Simulation summary

crystal; symmetry; case; observed; method; remark; B0 [GPa]
CCdSc3; Pm-3m, no. 221; -; -; PET-MAD-S 1.6 (machine-learned potential); -; 92
HfO6Sr2Ta; P4/mmm, no. 123; -; -; MACE-MPA-0 (machine-learned potential); -; 164
HfN2Si; P4/mmm, no. 123; -; -; PET-OMat-S (machine-learned potential); -; 191
B2NP; P-4m2, no. 115; -; -; GGA-PBEsol; -; 227
B1 yttrium nitride; -; -; -; PET-MAD-S 1.6 (machine-learned potential); -; 149
antimony trisulfide; R-3m, no. 166; -; Sb2S3 (Pnma): bulk modulus 26.9 GPa; SevenNet-0+D3(BJ) (machine-learned potential); -; 45
Al2GeNi9; P4/mmm, no. 123; -; -; SevenNet-l3i5 (machine-learned potential); -; 195
zinc-blende magnesium oxide; -; -; MgO (Fm-3m): bulk modulus 162 GPa (300 K); PBEsol+U; -; 120
rock-salt tin monosulfide; Fm-3m, no. 225; on the lattice of PbS; SnS (Pnma): bulk modulus 36.6 GPa (synchrotron powder XRD under pressure); GGA-PBE; -; 38
CaCdCl4; P2/m, no. 10; -; -; PBE+D4; -; 20
cubic cesium manganese fluoride; Pm-3m, no. 221; -; -; PBE+U; not the ground state; 59
CoFe3Pt8; P2/m, no. 10; -; -; PET-OMat-S (machine-learned potential); not the ground state; 187
Y2InAl2N5; R3m; -; -; MACE-MPA-0+D3(BJ) (machine-learned potential); -; 191
FeIr2Ni; P4/mmm, no. 123; -; -; SevenNet-l3i5 (machine-learned potential); not the ground state; 260
Al2As3In; Cmc2_1, no. 36; -; -; GGA-PBE; -; 61
zinc-blende gallium arsenide; -; -; bulk modulus 75.5 GPa (zincblende, 300 K); GGA-PBE; -; 60
Al3Cu; Cmmm, no. 65; -; -; GGA-PBEsol; -; 109
In2PSb; R3m, no. 160; -; -; SevenNet-l3i5 (machine-learned potential); -; 43
CdZnSe2; P3m1; -; -; PET-OMAD-S+D3(BJ) (machine-learned potential); -; 60
HfSSe; P3m1, no. 156; -; -; PBE+D3(BJ); -; 38
fcc copper; -; -; bulk modulus 133 GPa (typical textbook value); GGA-PBEsol; doubtful; 175
AuBiIP; R3m, no. 160; -; -; PET-OMat-S (machine-learned potential); doubtful: it relaxed to a cell whose proportions differ from the given one's by over 8%; 20
HfSi2V; P2_1/m, no. 11; -; -; PET-MAD-S 1.6 (machine-learned potential); -; 160
As2In6PSb3; Pm, no. 6; -; -; GGA-PBEsol; -; 49